DFT results

We ran WC on tetragonal V4K3CsN8 (P-4m2) and found that its heat of formation is -1.09 eV/atom. When half-Heusler PtTiGe (F-43m) is calculated with DFT (PBEsol), the lattice constant a is 5.920 Å. Experiment gives it a = 5.935 Å (powder, diffraction). We ran DFT (PBEsol) on a F dopant on an O site (6-fold site) in monoclinic lanthanum sesquioxide (La2O3) (C2/m) (-1% biaxial strain in the (11-20) plane, 1/18 doping) and found that its lattice constant a is 6.695 Å, its b is 3.974 Å, its c is 5.976 Å, its average distance from the impurity site to the 6 nearest atoms is 2.789 Å and its volumetric strain based on volume per atom is 0.741 %. We ran HSE06 hybrid DFT on the tetragonal Cr2CaSrO8 (1 0 0) surface (I-4m2) (11.1 Å thick layer) and found that its surface formation energy is 0.26 J/m2. When monoclinic Zn9Pt2Y3 (C2/m) is calculated with r2SCAN meta-GGA, the mean density of states in a window of roughly ±0.4 eV centred on EF is 0.438 states/eV per atom. When orthorhombic Cd2STe (Pmc21) is calculated with r2SCAN meta-GGA, the volume is 30.0 Å3/atom. When an As dopant on a Sb site (9-fold site) in hexagonal Pd6BaSb4 (P-6m2) (1 out of 12) is calculated with DFT-LDA (remark: doubtful: it includes the strain energy of another functional's geometry), the ΔE_sub is 0.39 eV. When a neutral Zn vacancy (9-fold site) in hexagonal Sn2Zn3Ni2 (P63/mmc) (supercell of 42 atoms) is calculated with r2SCAN+rVV10, the mean density of states in a window of roughly ±0.4 eV centred on EF is 0.311 states/eV per atom. We ran DFT-LDA on a neutral Sb vacancy (next to 4 Ga) in tetragonal Al3Ga2Sb5 (I-4m2) (30 atoms per supercell, pure elements as reference) (remark: doubtful: it includes the strain energy of another functional's geometry) and found that its energy of formation is 3.32 eV. When N substituting for S in TaSnS2Se2 (P-3m1) (1 in 8) is calculated with rev-vdW-DF2, the mean density of states in a window of roughly ±0.4 eV centred on EF is 0.337 states/eV per atom. When a neutral Te vacancy in orthorhombic PbRb2Te2 (Ibam) (supercell of 30 atoms) is calculated with SCAN+rVV10, the calculated maximum gap around the Fermi energy is 0.882 eV and the calculated HOMO-LUMO energy gap ΔEHL is 0.882 eV. We ran r2SCAN+SOC on an atomically thin sheet of monoclinic CrSeI (P21/m) (1-layer-thick film) and found that its maximum atom-resolved spin moment is 3.221 Bohr magnetons and its maximum magnitude of the site-projected orbital moment is 0.015 Bohr magnetons. When the tetragonal Pb4SSe2Te (1 1 0) surface (P4/mmm) (6.2 Å thick layer) is calculated with DFT (PBEsol), the calculated direct band gap is 0.964 eV. We ran DFT (PBEsol) on monoclinic Zn4Pt8SiGe3 (Cm) and found that its heat of formation is -0.47 eV/atom. We ran HISS on orthorhombic Zr5HfN3 (Cmmm) and found that its mean density of states in a window of roughly ±0.4 eV centred on EF is 0.332 states/eV per atom. When Ta2Mo3 (R-3m) is calculated with PET-OMat-S (machine-learned potential), the wavenumber of the lowest-lying optical phonon at the Brillouin zone centre (negative if imaginary) is 147.8 cm^-1. We ran r2SCAN meta-GGA on a Se dopant on an O site (4-fold site) in orthorhombic BiMg2PO6 (Cmcm) (1 out of 24) and found that its ΔE_sub is 4.74 eV. When the tetragonal AuZr (1 0 1) surface (P4/mmm) (9.8 Å thick layer) is calculated with DFT-LDA, the mean density of states in a window of roughly ±0.2 eV centred on EF is 1.212 states/eV per atom. We ran HSE06 hybrid DFT on monoclinic VTiHf4N4 (Cm) and found that its mean density of states in a window of roughly ±0.4 eV centred on EF is 0.330 states/eV per atom. When S substituting for F (site 3 of 3) in Ge2SnF8 (C2/m) (1 in 24) is calculated with r2SCAN+rVV10, the ΔE_sub is 3.79 eV. We ran PBEsol+DMFT on Y2Fe3Al (R-3m) and found that its largest persistent d-electron local moment in the paramagnet is 1.216 Bohr magnetons and its largest equal-time local magnetic moment of any d shell is 2.105 Bohr magnetons. When a neutral Sr vacancy in tetragonal AgSr2LiO4 (P4/mmm) (supercell of 32 atoms) is calculated with DFT-LDA (remark: doubtful: the moment doesn't fit the electron count, so bands are partly filled on this k-mesh), the total spin moment per cell is 1.765 Bohr magnetons and the maximum atom-resolved spin moment is 0.076 Bohr magnetons. We ran PET-OMat-S (machine-learned potential) on a neutral Ni vacancy in monoclinic NiFeBaP2 (C2) (30 atoms per supercell, pure elements as reference) and found that its energy of formation is 1.61 eV. When tetragonal SnCs2Cl2At2 (I4/mmm) is calculated with PET-MAD-S 1.6 (machine-learned potential) (remark: without LO-TO splitting), the top zone-centre optical mode is 109 cm^-1.